DFT results

## SnSb4Se7 [P-3m1]
vdW-DF2 results
V/N: 31.7 Å³/atom

## Cr$_{2}$VTiN$_{4}$ [P2/m, No. 10]
MACE-MPA-0 (machine-learned potential) results
V/N: 8.7 Å³/atom

## V3Co7 [C2/m], +0.5% biaxial strain in the (100) plane
r2SCAN results
V/N: 10.8 Å³/atom

## Pd2AuAgSn4 [P-3m1]
r2SCAN results
V/N: 21.4 Å³/atom

## Al$_{6}$InP$_{7}$ [R3m, No. 160], -2% uniaxial strain parallel to [11-20]
r2SCAN results
V/N: 21.0 Å³/atom

## CoMn$_{2}$Si$_{3}$ [Cmmm, No. 65], +3% uniaxial strain parallel to [100]
PBEsol results
V/N: 13.2 Å³/atom

## Nb$_{5}$Te$_{4}$ [I4/m, No. 87], +3% uniaxial strain parallel to [001]
r2SCAN results
V/N: 22.5 Å³/atom
experimental value: unstrained Nb5Te4 (I4/m): volume = 21.63 Å³/atom (diffraction)

## Zr$_{3}$HfS$_{3}$Se$_{5}$ [Cm, No. 8], at 2 gigapascals
PET-OMat-S+D3(BJ) (machine-learned potential) results
V/N: 22.4 Å³/atom

## Li$_{2}$Na$_{2}$Rb$_{3}$CsTe$_{4}$ [Fmm2, No. 42]
PET-OMat-S (machine-learned potential) results
V/N: 36.7 Å³/atom

## NbLaSrBaO$_{6}$ [Cm, No. 8]
SevenNet-0 (machine-learned potential) results
V/N: 16.1 Å³/atom

## zinc-blende GaN [F-43m, No. 216]
MACE-MPA-0 (machine-learned potential) results
V/N: 11.7 Å³/atom
experimental value: GaN (P63mc): volume = 11.52 Å³/atom (diffraction)

## In$_{2}$B$_{2}$N$_{3}$Sb [Imm2, No. 44]
PBEsol results
V/N: 18.3 Å³/atom

## In$_{5}$Pd [P4/mmm, No. 123]
PET-OMat-S (machine-learned potential) results
V/N: 26.9 Å³/atom

## TiRh$_{2}$Ge [Fm-3m, No. 225]
rSCAN results
V/N: 14.3 Å³/atom

## Pt$_{2}$RuTiSi$_{5}$ [P3m1, No. 156], -1.5% uniaxial strain parallel to [0001]
PBEsol results
V/N: 15.8 Å³/atom

## V$_{2}$CaO$_{6}$ [C2/m, No. 12], under biaxial strain of -2.4% in the (001) plane
r2SCAN results
V/N: 13.8 Å³/atom

## ZnRu$_{2}$Nb [Fm-3m, No. 225]
LDA results
V/N: 14.0 Å³/atom

## GaAu$_{2}$Mg [Fm-3m, No. 225], under biaxial strain of +0.8% in the (001) plane
mBEEF results
V/N: 16.4 Å³/atom
experimental value: unstrained GaAu2Mg (P63/mmc): volume = 17.91 Å³/atom (297 K, diffraction)

## YInIr2O7 [Imma]
PBEsol results
V/N: 11.5 Å³/atom

## InBi4Se7 [P-3m1], -2% biaxial strain in the (0001) plane
r2SCAN+rVV10 results
V/N: 27.9 Å³/atom

## Ni$_{6}$Fe$_{6}$CoMn$_{3}$ [I4mm, No. 107], +3% uniaxial strain parallel to [001]
MEAM (force field) results
V/N: 11.7 Å³/atom

## L10 RhV
PET-OMAD-S (machine-learned potential) results
V/N: 13.2 Å³/atom
experimental value: volume = 13.58 Å³/atom (diffraction)

## Cu$_{7}$Rh [P-6m2, No. 187]
r2SCAN results
V/N: 13.0 Å³/atom

## In$_{3}$Fe [P4$_{2}$/mnm, No. 136]
PBEsol results
V/N: 20.4 Å³/atom

## Al$_{2}$CoNi [P4/mmm, No. 123]
WC results
V/N: 11.6 Å³/atom

## ZrPt2Se6 [C2/m]
r2SCAN+rVV10 results
V/N: 23.0 Å³/atom

## AgPd$_{4}$Mo [Pmmm, No. 47], under biaxial strain of +1.2% in the (010) plane
PET-OMAD-S (machine-learned potential) results
V/N: 15.0 Å³/atom

## Al$_{2}$In$_{4}$N$_{5}$P [P3m1, No. 156]
rev-vdW-DF2 results
V/N: 15.3 Å³/atom

## CaLiBN$_{2}$ [I-4m2, No. 119]
AM05+U results
V/N: 16.1 Å³/atom

## TiS$_{2}$ [P4$_{2}$/nmc, No. 137]
MACE-MPA-0+D3(BJ) (machine-learned potential) results
V/N: 24.3 Å³/atom
experimental value: TiS2 (C2/m): volume = 39.12 Å³/atom (diffraction)

## GaRe$_{2}$C [P6$_{3}$/mmc, No. 194]
MS0 results
V/N: 12.3 Å³/atom

## Pt4Ag3Sn [I4/mmm]
SG4 results
V/N: 16.0 Å³/atom